Within PBEsol, Ni2ZnGe [Fm-3m] (remark: not checked against measurements) is found to have an electron-phonon coupling constant λ of 0.650, a transport e-ph coupling strength λ_tr of 0.816 and an ω_log of 9.51 meV. Within r2SCAN, C14 Be2Re (remark: not checked against measurements) is found to have an electron-phonon coupling constant λ of 0.471, a transport electron-phonon coupling constant λ_tr along a of 0.468, a c-axis transport electron–phonon coupling constant of 0.481 and an ω_log of 25.0 meV. Within r2SCAN, Pd2CaP2 [I4/mmm, #139] (remark: not checked against measurements) is found to have an electron-phonon coupling constant λ of 0.478, a transport electron-phonon coupling constant λ_tr along a of 0.613, a c-axis transport electron–phonon coupling constant of 0.407 and an ω_log of 14.5 meV. Experimentally, Pd2CaP2 (I4/mmm) has an electron–phonon coupling constant of 0.46 (single crystal, by McMillan's formula). Within PBEsol, tetragonal Ni3Ta (remark: not checked against measurements) is found to have an electron-phonon coupling constant λ of 0.154, a transport electron-phonon coupling constant λ_tr along a of 0.159, a c-axis transport electron–phonon coupling constant of 0.166 and an ω_log of 19.7 meV. β-brass (ZnCu) [Pm-3m, #221] was studied in r2SCAN (remark: not checked against measurements), where its electron-phonon coupling constant λ equals 0.300, its transport e-ph coupling strength λ_tr equals 0.335 and its ω_log equals 12.7 meV. TaB [Cmcm] was studied in PBEsol (remark: not checked against measurements), where its electron-phonon coupling constant λ equals 0.236, its transport electron-phonon coupling constant λ_tr along a equals 0.230, its transport electron-phonon coupling constant λ_tr along b equals 0.237, its c-axis transport electron–phonon coupling constant equals 0.230 and its ω_log equals 29.3 meV. Within RPBE, In2IrLi [Fm-3m, #225] (remark: not checked against measurements) is found to have an electron-phonon coupling constant λ of 0.420, a transport e-ph coupling strength λ_tr of 0.408 and an ω_log of 9.15 meV. CrB-type VB was studied in r2SCAN (remark: not checked against measurements), where its electron-phonon coupling constant λ equals 0.201, its transport electron-phonon coupling constant λ_tr along a equals 0.197, its transport electron-phonon coupling constant λ_tr along b equals 0.205, its c-axis transport electron–phonon coupling constant equals 0.202 and its ω_log equals 42.6 meV. Within RPBE, C14 Ru2Sc (remark: not checked against measurements) is found to have an electron-phonon coupling constant λ of 0.901, a transport electron-phonon coupling constant λ_tr along a of 0.865, a c-axis transport electron–phonon coupling constant of 0.885 and an ω_log of 14.3 meV. ReAl6 [Cmcm, #63] was studied in RPBE (remark: not checked against measurements), where its electron-phonon coupling constant λ equals 0.422, its transport electron-phonon coupling constant λ_tr along a equals 0.411, its transport electron-phonon coupling constant λ_tr along b equals 0.430, its c-axis transport electron–phonon coupling constant equals 0.475 and its ω_log equals 18.8 meV. rock-salt HfN [Fm-3m] was studied in PBEsol (remark: not checked against measurements), where its electron-phonon coupling constant λ equals 0.710, its transport e-ph coupling strength λ_tr equals 0.940 and its ω_log equals 25.6 meV. WC-type TaN was studied in r2SCAN (remark: not checked against measurements), where its electron-phonon coupling constant λ equals 0.0360, its transport electron-phonon coupling constant λ_tr along a equals 0.0347, its c-axis transport electron–phonon coupling constant equals 0.0392 and its ω_log equals 17.1 meV. Within RPBE, Cu2CaGe2 [I4/mmm, #139] (remark: not checked against measurements) is found to have an electron-phonon coupling constant λ of 0.331, a transport electron-phonon coupling constant λ_tr along a of 0.333, a c-axis transport electron–phonon coupling constant of 0.313 and an ω_log of 12.8 meV. Rh2Si [Pnma, #62] was studied in r2SCAN + SOC (remark: not checked against measurements), where its electron-phonon coupling constant λ equals 0.505, its transport electron-phonon coupling constant λ_tr along a equals 0.514, its transport electron-phonon coupling constant λ_tr along b equals 0.500, its c-axis transport electron–phonon coupling constant equals 0.509 and its ω_log equals 17.2 meV. AlPdLu [P-62m, #189] was studied in PBEsol (remark: not checked against measurements; the lattice has imaginary phonons at 295 K in one or more functionals), where its electron-phonon coupling constant λ equals 0.413, its transport electron-phonon coupling constant λ_tr along a equals 0.440, its c-axis transport electron–phonon coupling constant equals 0.525 and its ω_log equals 11.6 meV. AlTiCu2 [Fm-3m, #225] was studied in PBEsol (remark: not checked against measurements), where its electron-phonon coupling constant λ equals 0.282, its transport e-ph coupling strength λ_tr equals 0.331 and its ω_log equals 16.3 meV.